Calculated properties

According to Boltzmann equation in r²SCAN+rVV10, Ba2GeP2 (P21/c) has a fraction of the phonon thermal conductivity carried by interband tunneling at room temperature (r2SCAN BTE) of 5.17 %, a lattice thermal conductivity anisotropy ratio κ_max/κ_min at room temperature (BTE, r2SCAN) of 1.12, a lowest principal lattice thermal conductivity at room temperature from the phonon Boltzmann equation with r2SCAN force constants of 2.15 W m-1 K-1, a r2SCAN BTE mode-averaged phonon linewidth normalized by frequency at room temperature of 1.63 % and an orientation-averaged phonon thermal conductivity at room temperature from r²SCAN Boltzmann transport calculations of 2.27 W m-1 K-1.

At the Boltzmann equation in r²SCAN level, Cu2SiTe2Se (Cmc21) shows a fraction of the phonon thermal conductivity carried by interband tunneling at room temperature (r2SCAN BTE) of 1.93 %, a lattice thermal conductivity anisotropy ratio κ_max/κ_min at room temperature (BTE, r2SCAN) of 1.07, a lowest principal lattice thermal conductivity at room temperature from the phonon Boltzmann equation with r2SCAN force constants of 4.79 W m-1 K-1, an average frequency-normalised phonon broadening at room temperature at the r2SCAN level of 1.5 % and an orientation-averaged phonon thermal conductivity at room temperature from r²SCAN Boltzmann transport calculations of 4.95 W m-1 K-1.

At the Boltzmann equation in r²SCAN+rVV10 level, ullmannite-type BiIrSe shows a fraction of the phonon thermal conductivity carried by interband tunneling at room temperature (r2SCAN BTE) of 0.51 %, a lattice thermal conductivity anisotropy ratio κ_max/κ_min at room temperature (BTE, r2SCAN) of 1.00, a lowest principal lattice thermal conductivity at room temperature from the phonon Boltzmann equation with r2SCAN force constants of 13.93 W m-1 K-1, a r2SCAN BTE mode-averaged phonon linewidth normalized by frequency at room temperature of 0.29 % and a direction-averaged lattice thermal conductivity κL at room temperature from dispersion-corrected r2SCAN of 13.9 W m-1 K-1.

According to Boltzmann equation in r²SCAN, α-La2WO6 has a fraction of the phonon thermal conductivity carried by interband tunneling at room temperature (r2SCAN BTE) of 34.56 % and an average frequency-normalised phonon broadening at room temperature at the r2SCAN level of 3.7 %.

According to Boltzmann equation in r²SCAN, monoclinic ordered CuGa0.5Al0.5SeS (No. 5) has a fraction of the phonon thermal conductivity carried by interband tunneling at room temperature (r2SCAN BTE) of 1.58 %, a lattice thermal conductivity anisotropy ratio κ_max/κ_min at room temperature (BTE, r2SCAN) of 1.15, a lowest principal lattice thermal conductivity at room temperature from the phonon Boltzmann equation with r2SCAN force constants of 6.00 W m-1 K-1, a r2SCAN BTE mode-averaged phonon linewidth normalized by frequency at room temperature of 2.57 % and a Tr(κL)/3 (r2SCAN, T = 300 K) of 6.4 W m-1 K-1.

According to Boltzmann equation in r²SCAN, orthorhombic Sr2SnS4 (No. 40) has a fraction of the phonon thermal conductivity carried by interband tunneling at room temperature (r2SCAN BTE) of 35.05 %, a lattice thermal conductivity anisotropy ratio κ_max/κ_min at room temperature (BTE, r2SCAN) of 1.28, a lowest principal lattice thermal conductivity at room temperature from the phonon Boltzmann equation with r2SCAN force constants of 0.46 W m-1 K-1, a r2SCAN BTE mode-averaged phonon linewidth normalized by frequency at room temperature of 6.72 % and a Tr(κL)/3 (r2SCAN, T = 300 K) of 0.516 W m-1 K-1.

Experiment gives In2Se3 (α) a thermal conductivity of 1.05 W/(m K) (300 K). At the Boltzmann equation in r²SCAN+rVV10 level, γ-indium(III) selenide shows a fraction of the phonon thermal conductivity carried by interband tunneling at room temperature (r2SCAN BTE) of 12.08 %, a κL,max/κL,min (r2SCAN+vdW, 300 K) of 1.02, a smallest principal value of the lattice thermal conductivity tensor at room temperature from r²SCAN with van der Waals interactions of 1.26 W m-1 K-1, an average frequency-normalised phonon broadening at room temperature from r2SCAN including dispersion interactions of 3.0 % and an orientation-averaged phonon thermal conductivity at room temperature from r²SCAN Boltzmann transport calculations of 1.27 W m-1 K-1.

As measured, GaSe (P-6m2) has a thermal conductivity of 2 W/(m K) (single crystal, along c, 300 K, read from curves of Guseinov & Rasulov 1966). According to Boltzmann equation in r²SCAN+rVV10, β-GaSe (P63/mmc) has a fraction of the phonon thermal conductivity carried by interband tunneling at room temperature (r2SCAN BTE) of 0.22 %, a lattice thermal conductivity anisotropy ratio κ_max/κ_min at room temperature (BTE, r2SCAN) of 14.14, a lowest principal lattice thermal conductivity at room temperature from the phonon Boltzmann equation with r2SCAN force constants of 1.89 W m-1 K-1, a r2SCAN BTE mode-averaged phonon linewidth normalized by frequency at room temperature of 0.70 % and an orientation-averaged phonon thermal conductivity at room temperature from r²SCAN Boltzmann transport calculations of 18.42 W m-1 K-1.

According to Boltzmann equation in r²SCAN, triclinic ordered CuIn0.5Al0.5Se0.5S1.5 (No. 1) has a fraction of the phonon thermal conductivity carried by interband tunneling at room temperature (r2SCAN BTE) of 1.81 %, a lattice thermal conductivity anisotropy ratio κ_max/κ_min at room temperature (BTE, r2SCAN) of 1.11, a lowest principal lattice thermal conductivity at room temperature from the phonon Boltzmann equation with r2SCAN force constants of 5.38 W m-1 K-1, a r2SCAN BTE mode-averaged phonon linewidth normalized by frequency at room temperature of 3.44 % and a Tr(κL)/3 (r2SCAN, T = 300 K) of 5.64 W m-1 K-1.

At the Boltzmann equation in r²SCAN+rVV10 level, rhombohedral Bi10Te3 (No. 166) shows a fraction of the phonon thermal conductivity carried by interband tunneling at room temperature (r2SCAN BTE) of 9.00 % and a r2SCAN BTE mode-averaged phonon linewidth normalized by frequency at room temperature of 1.40 %.

According to Boltzmann equation in r²SCAN, rhombohedral Sr6MgSn(BO3)6 (No. 148) has a fraction of the phonon thermal conductivity carried by interband tunneling at room temperature (r2SCAN BTE) of 18.86 %, a lattice thermal conductivity anisotropy ratio κ_max/κ_min at room temperature (BTE, r2SCAN) of 1.34, a lattice thermal conductivity along the least conductive direction at room temperature (r2SCAN) of 1.98 W m-1 K-1, a r2SCAN BTE mode-averaged phonon linewidth normalized by frequency at room temperature of 2.56 % and an orientation-averaged phonon thermal conductivity at room temperature from r²SCAN Boltzmann transport calculations of 2.21 W m-1 K-1.

According to Boltzmann equation in r²SCAN, monoclinic Hf3SnO8 (No. 3) has a fraction of the phonon thermal conductivity carried by interband tunneling at room temperature (r2SCAN BTE) of 3.00 %, a lattice thermal conductivity anisotropy κ_max/κ_min at room temperature (r2SCAN) of 1.55, a lattice thermal conductivity along the least conductive direction at room temperature (r2SCAN) of 8.48 W m-1 K-1, an average frequency-normalised phonon broadening at room temperature at the r2SCAN level of 1.3 % and an orientation-averaged phonon thermal conductivity at room temperature from r²SCAN Boltzmann transport calculations of 11.41 W m-1 K-1.